DFT results

At the vdW-DF2 level, SnReS3Te (P3m1) (remark: doubtful: it includes the strain energy of another functional's geometry) shows an E_f of -0.07 eV/atom.
According to PBE0@PBE, Pb2CdCl6 (P3m1) has a computed band gap of 4.52 eV.
According to rev-vdW-DF2, SnPtSe4 (P2/c) (-0.8% uniaxial strain along [010]) has a total energy per atom referenced to zero strain of 0.407 meV atom⁻¹ and a tension-positive uniaxial stress of -0.765 GPa.
At the BLYP level, TiCr2Ge6 (C222) ((001) in-plane biaxial strain of -3%) shows a mean atomic volume of 15.5 Å³ per atom.
At the PET-MAD-S 1.6 (machine-learned potential) level, Ge2ZrNbO6 (Pmm2) shows a mean atomic volume of 13.7 Å³ per atom.
According to DFT (PBEsol), Rh has a unit cell dimension a of 3.792 Å, a density of 12.54 g cm⁻³ and a mean nearest-neighbour distance of 2.681 Å. In the lab, Rh (Fm-3m) shows a = 3.804 Å (cF4) and a density of 12.45 g/cm³ (fcc).
At the PBE0@PBE level, Y3GaN4 (P3m1) (pressurized to 8 GPa) shows a computed band gap of 2.33 eV.
At the TPSS level, Ti8Si7Ge (P2/m) (+2.4% axial strain in the [100] direction) shows an electronic DOS in a window of about ±0.4 eV centered on the Fermi energy of 0.585 states/eV per atom.
At the HSE06@PBE level, BAs (F-43m) (on the lattice of BP) shows a computed band gap of 1.69 eV. When unstrained BAs (F-43m) is measured, the band gap is 1.8 eV (approximate value).
At the DFT (PBEsol) level, AlVO2Se2 (Cmmm) (in the unit cell of AlTaO2Se2) shows an electronic DOS in a window of about ±0.2 eV centered on the Fermi energy of 0.689 states/eV per atom, a spin polarisation near the Fermi level of 57.86 % and a largest single-site spin moment (m_max) of 1.161 μ_B.
At the HSE06@PBE level, GaAl2Sb3 (Imm2) (+2.25% strain along the [010] axis, no transverse cell relaxation) shows a computed band gap of 1.31 eV.
According to DFT (PBEsol), BaFCl (P4/nmm) ((100) in-plane biaxial strain of -1%) (remark: without LO-TO splitting) has a highest Γ-point phonon frequency of 287 cm-1.
At the DFT (PBE) level, CdHgSTe (P2) ((100) in-plane biaxial strain of +1.5%) shows a hole effective mass mh* harmonically averaged over directions of 0.563 m₀, a total energy per atom referenced to zero strain of 2.098 meV atom⁻¹ and a mean in-plane stress (negative in compression) of 0.866 GPa.
According to PET-OMAD-S (machine-learned potential), NiCu3 (Pm-3m) has a Voigt–Reuss–Hill shear modulus of 57.50 GPa, a Young's modulus E in the Hill approximation of 154.6 GPa, a stiffness matrix element C11 of 202.2 GPa, a stiffness matrix element C12 of 147.1 GPa, a stiffness matrix element C44 of 93.57 GPa and a Poisson's ratio νH in the Hill approximation of 0.344.
At the DFT (PBE) level, elpasolite Na2LiAlH6 shows an electron effective mass of 0.54 m₀.
According to DFT (PBE), Cr2CoGa (Fm-3m) has a mean atomic volume of 12.9 Å³ per atom.
According to GFN1-xTB (tight binding), Mo4SSe7 (Cm) ((100) in-plane biaxial strain of +0.8%) (remark: doubtful: it relaxed to a cell whose proportions differ from the given one's by over 8%) has a hole effective mass mh* harmonically averaged over directions of 1.228 m₀, a total energy per atom referenced to zero strain of 1.264 meV atom⁻¹ and a mean in-plane stress (negative in compression) of 1.235 GPa.
At the DFT (PBEsol) level, a 2D form of NiBr2 shows a unit cell dimension a of 3.604 Å, a mean nearest-neighbour distance of 2.498 Å, a thickness d from the bottommost to the topmost atom of 2.764 Å, a distance from nickel to the closest atom in its first coordination shell of 2.498 Å and a d_max from Ni to its first coordination shell of 2.498 Å.
According to PET-OMAD-S (machine-learned potential), HfMoN2 (Pnnm) (+1% uniaxial strain along [010]) has a mean atomic volume of 10.8 Å³ per atom.
At the r²SCAN+D3(BJ) level, B2NP (Amm2) (pressurized to 3 GPa) shows an electron effective mass of 0.39 m₀.
At the HSE06@PBE level, ZnSnO2 (P4mm) (in the unit cell of CdSnO2) shows a computed band gap of 2.07 eV.
At the GFN1-xTB (tight binding) level, SiSn (P6_3mc) (remark: without LO-TO splitting) shows a highest Γ-point phonon frequency of 361 cm-1.
According to GW (G0W0@PBEsol), InGa3Se2S2 (P3m1) has a computed direct gap Eg,dir of 1.784 eV.
At the DFT-LDA level, EuMg2Bi2 (P-3m1) ((0001) in-plane biaxial strain of +2.4%) shows a computed band gap of 0.00 eV. In the lab, unstrained EuMg2Bi2 (P-3m1) shows a band gap of 0.3 eV (powder, thermal gap from Arrhenius fit of intrinsic resistivity).
According to GFN1-xTB (tight binding), InGaP2 (P3m1) (+1.6% biaxial strain in the (0001) plane) (remark: without LO-TO splitting) has a highest Γ-point phonon frequency of 333 cm-1. In the lab, unstrained InGaP2 (alloy, F-43m) shows a highest zone-centre phonon of 372 cm⁻¹ (infrared transmission).
According to vdW-DF-cx, PtMnSb (I-4m2) (remark: not the ground state) has a magnetic moment of 0.00 μ_B/atom. In the lab, PtMnSb (C1b, F-43m) shows a saturation moment per atom of 1.32 μB.
According to hybrid DFT (HSE06), MgZnSSe (R3m) (in the unit cell of MgCdSSe) has a computed direct gap Eg,dir of 1.953 eV.
According to DFT (PBE), Ge5SnN8 (Pm) has a Voigt–Reuss–Hill shear modulus of 64.59 GPa and a Young's modulus E in the Hill approximation of 168.4 GPa.
According to DFT-LDA, Sc2InN3 (C2/m) (remark: doubtful: it includes the strain energy of another functional's geometry) has an E_f of -1.55 eV/atom.
At the DFT (PBE) level, ScAlSi2O7 (C2) (-0.75% biaxial strain in the (100) plane) shows a hole effective mass mh* harmonically averaged over directions of 2.442 m₀, a total energy per atom referenced to zero strain of 1.086 meV atom⁻¹ and a mean in-plane stress (negative in compression) of -1.880 GPa.
According to DFT (PBE), Sc3In2N5 (C2/m) has a mean atomic volume of 12.2 Å³ per atom.
According to DFT (PBEsol), zinc blende SnGe (remark: doubtful) has an electronic DOS in a window of about ±0.2 eV centered on the Fermi energy of 0.043 states/eV per atom.